Crystal, Space group, System, Method, Remark, Result, experiment
O4 V3, Fd-3m, -, HSE06, -, largest spin moment on one atom 2.270 μB, -
Co2 Mo1 O9 Sr3, P63/mmc, -, r2SCAN, -, largest spin moment on one atom 0.000 μB, -
Fe2 Ni1 O6 Rb4, C2/m, -, PBE+U, -, largest spin moment on one atom 3.000 μB, -
MnGa2O4, Fd-3m, -, r2SCAN, not the ground state, largest spin moment on one atom 4.464 μB, "ordered moment = 3.6 μB (spinel, for Mn, Mn2+ on tetrahedral A sites, neutron diffraction)"
Cr1 F6 Li2, P42/mnm, -, PBE+U, -, largest spin moment on one atom 1.972 μB, -
Na6 Ni2 O5, P42/mnm, -, PBE+U, -, largest spin moment on one atom 1.580 μB, -
ZnCr2O4, Fd-3m, -, optB86b-vdW+U, not the ground state, largest spin moment on one atom 2.931 μB, -
CFTS, Fmm2, -1.5% biaxial strain in the (001) plane, PBE, -, "largest spin moment on one atom 3.076 μB; energy relative to the unstrained cell 2.561 meV/atom; mean in-plane stress, positive in tension -1.290 GPa", -
LiVMo2O8, C2/c, -, r2SCAN, -, largest spin moment on one atom 1.750 μB, -
rutile-type cobalt(II) fluoride, -, "-4.5% biaxial strain in the (001) plane, other dimensions held", PBE, "doubtful: the run may have ended in a false, metastable or unconverged electronic or spin state", largest spin moment on one atom 2.515 μB, "unstrained CoF2 (P42/mnm): ordered moment = 2.57 μB (for Co, at a low temperature)"
sodium hexafluorocobaltate(III), P21/c, -, r2SCAN, -, largest spin moment on one atom 3.240 μB, -
chromium nitride, I4/mmm, +2.25% shear strain between [110] and [001], LDA, -, largest spin moment on one atom 1.917 μB, "unstrained CrN (NaCl type): ordered moment = 2.4 μB (for Cr, low temperature, neutron diffraction)"
Cu2 Mn1 Te4 Ti1, I-42m, at 4 GPa, PBEsol, -, largest spin moment on one atom 3.917 μB, -
In8 Lu2 Mn1, P4/mmm, -, PBE, -, largest spin moment on one atom 3.180 μB, -
Co3 Cs4 F12 Mg1, Im-3m, -, PBE+U, -, largest spin moment on one atom 2.810 μB, -
Ba3 Mn1 O6 Zn1, R-3c, -, r2SCAN, -, largest spin moment on one atom 2.910 μB, -
nickel tungstate, P2/c, spins ferromagnetic, r2SCAN, -, largest spin moment on one atom 1.665 μB, "NiWO4 (P2/c): ordered moment = 2.25 μB (for Ni, by neutron diffraction, on a single crystal)"
Cr2 Ge4 O14 Pb3, P1, -, r2SCAN, -, largest spin moment on one atom 2.780 μB, -
As2 Cr2 O8 Sr1, P1, -, r2SCAN, -, largest spin moment on one atom 3.710 μB, -
LiY4Cr3Sn4, P63mc, -, PBE, -, largest spin moment on one atom 3.610 μB, -
Cs4 F12 Mn3 Zn1, R-3m, -, r2SCAN, -, largest spin moment on one atom 4.610 μB, -
Hf1 O4 V1, Pc, -, r2SCAN, -, largest spin moment on one atom 1.012 μB, -
Gd1 Na1 O2, I41/amd, "+3% biaxial strain in the (001) plane, other dimensions held", r2SCAN0, -, largest spin moment on one atom 6.914 μB, -
Cd1 Cl4 Mn1, -, "sheet, +2.4% biaxial strain in its plane", r2SCAN, -, largest spin moment on one atom 4.533 μB, -